Simulation summary

lithium zinc scandium oxide (LiZn$_2$ScO$_4$) in I$\bar{4}$, #82; r²SCAN; V/N: 12.0 A^3/atom
zirconium vanadium molybdenum nitride (ZrVMo$_2$N$_4$) in P$\bar{1}$, #2; r2SCAN+rVV10; V/N: 10.2 A^3/atom
Sc6Se5 in C2/m; HSE; V/N: 21.0 A^3/atom
RaAs2O6 in P-31m, +1.6% uniaxial strain along [1-100]; SOGGA; V/N: 14.1 A^3/atom
GeSi$_7$ in I$\bar{4}$2m, #121; GGA-PBEsol; V/N: 20.4 A^3/atom
Sr2Au2Bi in Cmmm; HSE; V/N: 28.7 A^3/atom
Au-Ag-Sn compound Au$_2$Ag$_2$Sn in C2/c, #15; r²SCAN; V/N: 18.6 A^3/atom
tantalum disulfide in Fmm2, #42, started as Cmm2; r2SCAN+D3(BJ); V/N: 19.7 A^3/atom [experiment: TaS2 (P63/mmc): volume 19.18 Å³/atom (diffraction)]
Y-Zr-Ir compound Y$_2$ZrIr$_3$ in P4/mmm, #123; PET-MAD-S 1.6 (machine-learned potential); V/N: 19.4 A^3/atom
tungsten manganese indium boride (WMn$_2$InB$_4$) in Pmmm, #47; PET-OMat-S (machine-learned potential); V/N: 10.1 A^3/atom
gadolinium cobalt tin antimonide (Gd$_{10}$CoSnSb$_4$) in I422, #97; PBE+U; V/N: 28.0 A^3/atom
Ga$_5$N$_2$Sb$_3$ in R3m, #160; PET-OMat-S (machine-learned potential); V/N: 22.0 A^3/atom